DFT results

formula & symmetry & case & measured & theory & result \\
\hline
InAlCdO4 & Imma & - & - & PBEsol & cell volume per atom 12.1 Å³/atom \\
CuNi3 & P4/mmm & (110) face, film thickness 8.7 Å & - & HSE06 & calculated E_gap 0.00 eV \\
cinnabar mercuric telluride & - & Al incorporated on the Hg sublattice, 1/12 substitution & - & PBEsol & energy of substitution -0.16 eV \\
NaCl-type radium oxide & - & (110) face, film thickness 22.1 Å & - & r²SCAN & IP 2.50 eV \\
β-GaS & P63/mmc & Ta substituting for Ga, 1 in 16 & undoped GaS (P63/mmc): band gap = 2.5 eV & GW (G0W0 from r2SCAN) & calculated largest energy gap near the Fermi level 0.722 eV; calculated gap between the highest occupied and lowest unoccupied levels 0.620 eV \\
PbO & P63mc & sheet, 2 layers & - & r2SCAN+rVV10 & cleavage energy 0.32 J/m^2 \\
WTa4 & - & (100) thin film, thickness ≈ 7 Å, indexed as {210} in the underlying cubic cell, Mo substituted for the outermost Ta & - & PBEsol & average nearest-neighbor distance ⟨d_NN⟩ 2.636 Å; geometric thickness (center to center of the outermost atoms) 5.910 Å; nearest-neighbour distance from a substitution site to the rest of the slab 2.550 Å \\
HgBa2P2 & Cmc21 & - & - & PBEsol & effective mass of electrons 0.16 mₑ \\
PtV2 & Fmmm & (001) face, film thickness 17.6 Å & - & LDA & workfunction 5.10 eV \\
Ca2MgInO & P4/mmm & - & - & PBEsol & calculated E_gap 0.00 eV \\
Lu2S2Te & Immm & (010) surface, 7.8 Å film & - & r²SCAN & specific surface energy 0.48 J/m^2 \\
In2ZnZr3 & P4/mmm & neutral Zn vacancy, 24-atom supercell & - & r²SCAN & mean density of states in a window of roughly ±0.4 eV centred on E_F 0.709 states/eV per atom \\
MoWS3Se & Pm & two-dimensional (2D) nanosheet, thickness 1 layer & - & rev-vdW-DF2 & calculated E_gap 1.75 eV \\
CdSbP & C2 & - & - & RS-DDH & calculated largest energy gap near the Fermi level 0.561 eV; calculated gap between the highest occupied and lowest unoccupied levels 0.561 eV \\
ScIrAl2 & Cmcm & (001) surface, 14.0 Å film & - & TM & workfunction 4.03 eV \\
ZnNaKO2 & C2/c & - & ZnNaKO2 (P21/c): volume = 15.13 Å³/atom (diffraction) & PBEsol & cell volume per atom 14.9 Å³/atom \\